Calculated properties

compound	space group	system	expt.	theory	remark	result
Y<sub>3</sub>GaN<sub>4</sub>	Pm-3m	-	-	r2SCAN meta-GGA	-	computed band gap 0.00 eV
HfTiTa<sub>2</sub>Si<sub>8</sub>	Pm	(001) biaxial strain, ε = -2.4%	-	r2SCAN meta-GGA	-	volume 14.6 Å³/atom
W<sub>2</sub>Re<sub>2</sub>SeTe<sub>7</sub>	P3m1	-	-	rVV10	-	density of states within about 0.4 eV of the Fermi level 0.485 states/eV per atom
stannite-type Cu<sub>2</sub>CdSiTe<sub>4</sub>	-	under 8 GPa	-	DFT (PBEsol)	-	change in volume -10.28 %
Ir<sub>2</sub>PdNiGe<sub>4</sub>	Pm	-	-	PET-OMat-S (machine-learned potential)	-	formation energy -0.34 eV/atom
Ti<sub>4</sub>CrMoN<sub>6</sub>	C2/m	+3.6% uniaxial deformation along [100]	-	CHGNet 0.3.0 (machine-learned potential)	-	volume 9.6 Å³/atom
normal spinel MnGa<sub>2</sub>O<sub>4</sub>	-	-	-	r2SCAN meta-GGA	-	computed smallest direct gap 1.602 eV
Cd<sub>4</sub>Zn<sub>2</sub>S<sub>3</sub>Se<sub>3</sub>	P3m1	-	-	HSE06 hybrid DFT	-	computed band gap 1.81 eV
In<sub>2</sub>GaAlP<sub>4</sub>	P3m1	-	-	GFN1-xTB (tight binding)	-	bulk modulus 70 GPa
WC-type NbN	-	-	-	r2SCAN meta-GGA	doubtful: it includes the strain energy of another functional's geometry	energy relative to the P63/mmc structure -23.06 meV/atom
WReSe<sub>3</sub>Te	P3m1	-	-	PBE+D3(BJ)	-	elastic constant C33 67.08 GPa; elastic constant C44 22.40 GPa; Poisson's ratio (Hill average) 0.213
Th<sub>3</sub>Ge<sub>2</sub>	P4/mbm	-	a = 7.97, c = 4.17 Å (tetragonal), density = 10.48 g/cm³ (tetragonal)	r2SCAN meta-GGA	-	lattice constant a 7.997 Å; lattice constant c 4.165 Å; density 10.49 g/cm³; mean distance to the nearest neighbour 2.969 Å
Cs<sub>2</sub>PbSnBr<sub>6</sub>	Fm-3m	uniaxially strained by +1.6% along [001], zero transverse strain	-	DFT-LDA	-	hole mass (harmonic mean over directions) 0.062 m_e; energy relative to the unstrained cell 1.915 meV/atom; uniaxial stress, positive in tension 0.970 GPa
AuI	P6<sub>3</sub>mc	-	AuI (P42/ncm): formation enthalpy = 0 eV/atom (298 K)	MACE-MPA-0+D3(BJ) (machine-learned potential)	-	formation energy -0.10 eV/atom
Al<sub>4</sub>PAs<sub>3</sub>	Amm2	-	-	GFN1-xTB (tight binding)	-	energy relative to the Cm order with 42% unlike pairs 0.345 meV/atom
RuCo<sub>3</sub>Ni	R3m	-	-	r2SCAN meta-GGA	-	volume 11.5 Å³/atom
MnFePd<sub>6</sub>	P4/mmm	-	-	DFT (PBE)	-	formation energy -0.17 eV/atom
HfTiO<sub>4</sub>	Pc	+1% uniaxial deformation along [100]	-	optB88-vdW	doubtful: it includes the strain energy of another functional's geometry	energy relative to the unstrained cell 1.299 meV/atom
W<sub>2</sub>Co<sub>2</sub>CS	Pmn2<sub>1</sub>	-	-	DFT (PBE)	-	density of states within about 0.4 eV of the Fermi level 0.635 states/eV per atom
ThGeO<sub>4</sub>	I4<sub>1</sub>/a	(001) biaxial strain, ε = +1.5%	-	r2SCAN meta-GGA	-	energy relative to the unstrained cell 5.498 meV/atom; mean in-plane stress, positive in tension 4.537 GPa
PbSi2C2Sn	P3m1	-	-	DFT (PBEsol)	-	density of states within about 0.2 eV of the Fermi level 0.284 states/eV per atom
B20 CoSi	P2<sub>1</sub>3	(001) biaxial strain, ε = -1.5%	unstrained CoSi (P213): highest zone-centre phonon = 420 cm⁻¹ (single crystal, infrared reflectivity)	PET-OMat-S+D3(BJ) (machine-learned potential)	without LO-TO splitting	highest zone-center phonon 472 cm-1
WAg	Cmmm	-	-	EAM (force field)	-	volume 17.0 Å³/atom
MgAlCH	P4/mmm	+0.75% uniaxial deformation along [110]	-	SevenNet-0 (machine-learned potential)	doubtful: it relaxed to a cell whose proportions differ from the given one's by over 8%	volume 9.6 Å³/atom